Calculated properties

Calculations on Zn3CdTe4 [P-43m] with PET-MAD-S 1.6 (machine-learned potential) yield a B_0 of 44 GPa.
Calculations on Fe2PtNi [Pmmm] (+1.6% biaxial strain in the (010) plane, other dimensions held) with DFT (PBEsol) yield a density of electronic states g(E) within roughly 0.2 eV on either side of the Fermi level of 0.661 states/eV per atom, an avg. Fermi velocity v_F of 3.898 10⁵ m/s, an electron spin polarization in an energy window around E_F of -49.16 %, a maximum atom-resolved spin moment of 2.738 Bohr magnetons and a mean in-plane stress σ_∥ (positive = tensile) of 7.165 GPa.
With PBE+D3(BJ), we obtain for WSSe [P-6m2] (ε_biax = -2% in the (0001) plane) an effective mass of electrons of 0.42 mₑ.
Calculations on Cd2SSe [P3m1] (ε_biax = +1.5% in the (11-20) plane) with hybrid DFT (HSE06) yield a calculated direct band gap of 1.316 eV.
With RPBE, we obtain for Mg2SSe [P-4m2] an elastic stiffness c33 of 61.55 GPa, an elastic stiffness c44 of 27.53 GPa, a Poisson's ratio (Voigt–Reuss–Hill average) of 0.318, a longitudinal sound velocity v_l (polycrystalline) of 5.383 km/s, a transverse sound velocity v_t of the polycrystalline aggregate of 2.780 km/s and a Debye temperature from elastic constants of 312.4 K.
With DFT (PBEsol), we obtain for MgCd2P2 [P-3m1] (under 6 GPa pressure) an effective mass of electrons of 0.21 mₑ.
With DFT-LDA, we obtain for TiNbSi4 [Pmma] a calculated band gap of 0.00 eV.
With rev-vdW-DF2, we obtain for trigonal Ge2Sb2Te5 an a-axis lattice constant of 4.276 angstrom, a lattice constant c of 17.13 angstrom, a ρ of 6.284 g cm⁻³, an avg. NN distance r_NN of 3.002 angstrom, a shortest Te–neighbor distance in the first coordination shell of 2.987 angstrom and a longest center-to-vertex distance in the Te coordination polyhedron of 3.193 angstrom. Measurements on it find a = 4.22, c = 17.17 Å (HCP) and a density of 6.35 g/cm³ (trigonal, single crystal, X-ray density).
With DFT (r2SCAN), we obtain for Cs3RbCo2O5 [C2/c] a magnetization M of 0.00 μB/atom.
Calculations on Sr2SnTiO6 [Fm-3m] (at 15 GPa) with GLLB-SC (remark: doubtful) yield an effective mass of electrons of 2.89 mₑ.
With PBE+D3(BJ), we obtain for a nanosheet of BSb (under an in-plane biaxial strain of +3.6%) a VBM depth below vacuum of 4.66 eV.
With PET-OMat-S (machine-learned potential), we obtain for Al6PNAs4 [Pmm2] a lowest zone-centre optic mode frequency (negative when imaginary) of 70.98 cm⁻¹.
With DFT-LDA, we obtain for TiCo [Pm-3m] (ε_biax = +0.75% in the (001) plane) a density of electronic states g(E) within roughly 0.2 eV on either side of the Fermi level of 1.385 states/eV per atom, an avg. Fermi velocity v_F of 3.116 10⁵ m/s and a maximum atom-resolved spin moment of 0.000 Bohr magnetons.
Calculations on Cd3ZnS2Se2 [Pm] (ε_biax = +1.2% in the (001) plane) with DFT (PBEsol) yield an average volume per atom of 25.3 Å3/atom.
Calculations on layered LiNbO2 ((0001) plane strained biaxially by +1%, remaining dimensions unchanged) with DFT (PBE) yield a lowest zone-centre optic mode frequency (negative when imaginary) of 62.14 cm⁻¹ and a mean electronic dielectric constant ε_∞ of 8.763.
Calculations on a sheet of RuBr3 with DFT (PBE) yield a maximum atom-resolved spin moment of 0.773 Bohr magnetons.
Calculations on TiNF [F-43m] with DFT (PBEsol) yield a static k value of 126.2.
With DFT (r2SCAN), we obtain for HfSn3O8 [P-42m] a calculated direct band gap of 2.480 eV.
With rev-vdW-DF2, we obtain for α-WO3 [P4/nmm] a lowest zone-centre optic mode frequency (negative when imaginary) of -158.3 cm⁻¹.
Calculations on a nanosheet of GeSb2SeTe3 (uniaxial strain of +3.6% in the sheet plane, transverse to the shortest primitive vector) with DFT (PBEsol) (remark: doubtful) yield a VBM depth below vacuum of 5.72 eV.
Calculations on beta-GaSe [P63/mmc] (ε_biax = -2.25% in the (0001) plane) with PBE+D3(BJ) yield a strain along the (0001) plane normal of 1.172 %.
With DFT (r2SCAN), we obtain for NiCuIn2 [C2/m] a calculated band gap of 0.00 eV.
With DFT (PBEsol), we obtain for willemite-II Si3N4 (under 8 GPa pressure) an average volume per atom of 9.3 Å3/atom. When Si3N4 (P63/m) at ambient pressure is measured, the volume is 10.40 Å³/atom (295 K, diffraction).
Calculations on Nb2WMoS8 [Pmm2] (ε_biax = -1% in the (010) plane) with DFT (r2SCAN) yield a density of electronic states g(E) within roughly 0.4 eV on either side of the Fermi level of 0.406 states/eV per atom.
With DFT (PBEsol), we obtain for GeSi9C2 [Cm] (+1.5% biaxial strain in the (010) plane) an average volume per atom of 16.7 Å3/atom.
Calculations on 3R-NbS2 [R3m] with PBE+D3(BJ) yield an a-axis lattice constant of 3.300 angstrom, a lattice constant c of 17.66 angstrom, a ρ of 4.697 g cm⁻³ and an avg. NN distance r_NN of 2.465 angstrom. When it is measured, a = 3.33, c = 17.891 Å (rhombohedral) and the density is 4.4 g/cm³ (rhombohedral, 298 K).
Calculations on Fe2Co2N [P4/mmm] (ε_biax = -3.6% in the (001) plane) with DFT (PBE) yield a magnetization M of 1.48 μB/atom.
Calculations on Fe2ZrWO8 [Amm2] with PET-OMat-S (machine-learned potential) (remark: not the ground state; without LO-TO splitting) yield a highest Γ-point phonon frequency of 899 cm⁻¹.
With DFT (PBEsol), we obtain for Ta5N6 [P63/mcm] (ε_biax = +4.5% in the (10-10) plane) an average volume per atom of 11.6 Å3/atom. Experimentally, unstrained Ta5N6 (P63/mcm) has a volume of 10.92 Å³/atom (diffraction).
Calculations on Mn4CoBi2 [I4/mcm] with DFT (PBE) yield an average volume per atom of 18.6 Å3/atom.
With DFT (PBE), we obtain for Na3AuO [Pm-3m] a Poisson's ratio (Voigt–Reuss–Hill average) of 0.234, a longitudinal sound velocity v_l (polycrystalline) of 3.505 km/s, a transverse sound velocity v_t of the polycrystalline aggregate of 2.066 km/s and a Debye temperature from elastic constants of 252.3 K.
Calculations on Zr2TaCo2Si3 [Cmc21] ((001) plane strained biaxially by +1.6%, remaining dimensions unchanged) with DFT (PBE) yield a density of electronic states g(E) within roughly 0.4 eV on either side of the Fermi level of 0.659 states/eV per atom.